Simulation summary

| Formula | Space group | Case | Functional | Cell volume per atom [Å3/atom] | lab value |
|---|---|---|---|---|---|
| LaScO₃ (lanthanum scandium oxide) | P3m1 | - | PET-OMat-S (machine-learned potential) | 14.2 | LaScO3 (Pnma): volume 13.31 Å³/atom (diffraction) |
| K2AgGaH6 | Fm-3m | at 3 GPa | DFT-PBEsol | 11.0 | - |